DFT results

monoclinic SrYAuSe3 [C2/m, No. 12] by r2SCAN+rVV10 -> average volume per atom 26 Å3/atom
tetragonal CsBeP [P4/nmm, No. 129] by r2SCAN+rVV10 -> average volume per atom 30 Å3/atom
rhombohedral YSc2HfS6 [R3, No. 146] by r2SCAN meta-GGA -> average volume per atom 22 Å3/atom
triclinic C10H8N2O [P-1, No. 2] by r2SCAN+rVV10 -> average volume per atom 10 Å3/atom; vs experiment: volume = 10.71 Å³/atom (294 K, diffraction)
BaCaB12 [Fm-3m] by r2SCAN meta-GGA -> average volume per atom 11 Å3/atom
monoclinic SrPt(PO4)2 [C2/c, No. 15] by r2SCAN meta-GGA -> average volume per atom 13 Å3/atom
monoclinic Pd8AgAs2 [Cm, No. 8] by r2SCAN meta-GGA -> average volume per atom 16 Å3/atom
Pd2AuBi2 [Immm] by r2SCAN meta-GGA -> average volume per atom 21 Å3/atom
K(H2SO4)(HSO4) [P21/c] by r2SCAN meta-GGA -> average volume per atom 13 Å3/atom
monoclinic MgMnF5 [P2_1/c, No. 14] by r2SCAN+U -> average volume per atom 12 Å3/atom
hexagonal Y2ScMg6 [P6/mmm, No. 191] by r2SCAN meta-GGA -> average volume per atom 25 Å3/atom
Nb4Zn [C2/m] by r2SCAN meta-GGA -> average volume per atom 17 Å3/atom
cubic ScRuAl3 [Pm-3m, No. 221] by r2SCAN meta-GGA -> average volume per atom 16 Å3/atom
monoclinic Ba2Mg2Zn3 [C2/m, No. 12] by r2SCAN meta-GGA -> average volume per atom 26 Å3/atom
monoclinic Ag3PdCl6F2 [C2/m, No. 12] by r2SCAN meta-GGA -> average volume per atom 21 Å3/atom
La3Pt2Au4 [C2/m] by r2SCAN meta-GGA -> average volume per atom 24 Å3/atom